DFT results

When a neutral Ga vacancy (site 4 of 5) in Ga5AlP6 (P3m1) (36-atom cell) is calculated with r2SCAN meta-GGA, the calculated largest energy gap near the Fermi level is 1.319 eV and the calculated energy gap between occupied and unoccupied states is 0.000 eV.

When a substitutional C impurity at the N site (next to 1 Al and 5 Sc) in orthorhombic Sc₆InAlN₈ (Pmmm) (12.5% C doping) is calculated with PBE0 (remark: doubtful: a missing or small moment may come from starting with too little spin, or none), the calculated largest energy gap near the Fermi level is 0.364 eV, the calculated energy gap between occupied and unoccupied states is 0.000 eV, the total spin magnetic moment of the cell is 0.000 μB and the maximum local spin moment is 0.000 μB.

When trigonal Ge₂Si (P3m1) is calculated with DFT (PBE), the calculated largest energy gap near the Fermi level is 0.419 eV and the calculated energy gap between occupied and unoccupied states is 0.419 eV.

We ran r2SCAN+D3(BJ) on Al15SnSe12S4 (P3m1) and found that its calculated largest energy gap near the Fermi level is 1.405 eV and its calculated energy gap between occupied and unoccupied states is 0.000 eV.

We ran HSE06 hybrid DFT on a substitutional vanadium impurity at the W site in a sheet of WMoS₄ (substituted fraction x = 1/6) (remark: doubtful) and found that its calculated largest energy gap near the Fermi level is 1.368 eV and its total spin magnetic moment of the cell is 1 μB.

When a substitutional P impurity at the O site (site 1 of 4) in orthorhombic ScAlTa₂O₈ (Imm2) (substituted fraction x = 1/24) is calculated with DFT (PBEsol), the calculated largest energy gap near the Fermi level is 0.768 eV and the calculated energy gap between occupied and unoccupied states is 0.468 eV.

We ran HSE06@PBE on orthorhombic Sr₂SnS₄ (Ama2) and found that its calculated largest energy gap near the Fermi level is 3.585 eV and its calculated energy gap between occupied and unoccupied states is 3.585 eV.

We ran r2SCAN+rVV10 on Mo2SeTe3 (P3m1) and found that its calculated largest energy gap near the Fermi level is 0.671 eV and its calculated energy gap between occupied and unoccupied states is 0.671 eV.

We ran DFT (PBEsol) on neutral H in an interstitial position in monoclinic Ge₃Sn₃N₈ (C2) (supercell of 28 atoms) and found that its calculated largest energy gap near the Fermi level is 0.512 eV and its calculated energy gap between occupied and unoccupied states is 0.000 eV.

When trigonal Sn₂GeSeTe₂ (P3m1) is calculated with WC, the calculated largest energy gap near the Fermi level is 0.400 eV and the calculated energy gap between occupied and unoccupied states is 0.400 eV.

We ran SCAN on a substitutional Cd impurity at the In site (next to 1 As and 3 P) in monoclinic In₃Al₂P₂As₃ (Cm) (substituted fraction x = 1/9) and found that its calculated largest energy gap near the Fermi level is 0.690 eV and its calculated energy gap between occupied and unoccupied states is 0.000 eV.

We ran HSE06 hybrid DFT on ScInYN3 (P-3m1) and found that its calculated largest energy gap near the Fermi level is 1.609 eV and its calculated energy gap between occupied and unoccupied states is 1.609 eV.

We ran HSE06 hybrid DFT on the neutral N self-interstitial in orthorhombic ScInGaN₃ (Imm2) (biaxially strained by -2.4% in the (001) plane (tetragonal {001}), cell of 30 atoms) (remark: doubtful) and found that its calculated largest energy gap near the Fermi level is 1.645 eV.

We ran DFT (PBE) on a substitutional Sn impurity at the Ga site (site 1 of 3) in rhombohedral Ga₃AlO₆ (R3) (substituted fraction x = 1/12) and found that its calculated largest energy gap near the Fermi level is 2.545 eV and its calculated energy gap between occupied and unoccupied states is 0.000 eV. When Al0.5Ga1.5O3 (alloy, monoclinic beta, C2/m) is measured, the band gap is 5.15 eV (film, XPS energy loss onset).

We ran HSE06+D3(BJ) on trigonal TiSnS₃Se (P3m1) (at a (0001) biaxial strain of +1.6%) and found that its calculated largest energy gap near the Fermi level is 0.751 eV and its calculated energy gap between occupied and unoccupied states is 0.751 eV.

When a neutral Cl monovacancy (5-fold site) in Suzuki phase Na₆MnCl₈ (supercell of 30 atoms) is calculated with r2SCAN+rVV10, the calculated largest energy gap near the Fermi level is 1.964 eV and the calculated energy gap between occupied and unoccupied states is 0.747 eV.

When ZnO (P42/mnm) is calculated with HSEsol, the calculated largest energy gap near the Fermi level is 2.395 eV and the calculated energy gap between occupied and unoccupied states is 2.395 eV. Measurements on ZnO (hexagonal) find a band gap of 3.3 eV (298 K, direct, approximate).

We ran DFT-LDA on a neutral Ge-on-Si antisite (site 2 of 5) in Si5GeN8 (Pm) (42-atom cell) and found that its calculated largest energy gap near the Fermi level is 3.877 eV and its calculated energy gap between occupied and unoccupied states is 3.877 eV.

When a neutral O monovacancy (next to 1 Ga and 3 In) in trigonal ScInGa₂O₆ (P3m1) (supercell of 30 atoms) is calculated with r2SCANh, the calculated largest energy gap near the Fermi level is 1.482 eV and the calculated energy gap between occupied and unoccupied states is 1.278 eV.

When In2GaAlP4 (Pmm2) is calculated with HSE06@PBE, the calculated largest energy gap near the Fermi level is 1.878 eV and the calculated energy gap between occupied and unoccupied states is 1.878 eV. When Al0.25Ga0.25In0.5P (alloy, F-43m) is measured, the band gap is 2.25 eV (disordered alloy, at direct-indirect crossover composition).

We ran B3LYP on a substitutional Te impurity at the Se site in zinc-blende cadmium selenide (F4̄3m) (substituted fraction x = 1/16) and found that its calculated largest energy gap near the Fermi level is 2.054 eV and its calculated energy gap between occupied and unoccupied states is 2.054 eV. In experiments on undoped CdSe (sphalerite, F-43m), the band gap is 1.7 eV (300 K, direct).

When trigonal Al₆P₂NAs₃ (P31m) is calculated with PBEsol+D3(BJ), the calculated largest energy gap near the Fermi level is 0.713 eV and the calculated energy gap between occupied and unoccupied states is 0.713 eV.

We ran PBE+D3(BJ) on a substitutional S impurity at the P site (site 2 of 2) in monoclinic Ga₂PAs (Cm) (12.5% S doping) and found that its calculated largest energy gap near the Fermi level is 0.949 eV and its calculated energy gap between occupied and unoccupied states is 0.000 eV. In the lab, undoped Ga2PAs (alloy, F-43m) shows a band gap of 2.0 eV (300 K).

When monoclinic Pb₂SeTe (Pm) is calculated with DFT (PBE), the calculated largest energy gap near the Fermi level is 0.551 eV and the calculated energy gap between occupied and unoccupied states is 0.551 eV. Measurements on PbSe0.5Te0.5 (alloy, Fm-3m) find a band gap of 0.3 eV (300 K, optical gap).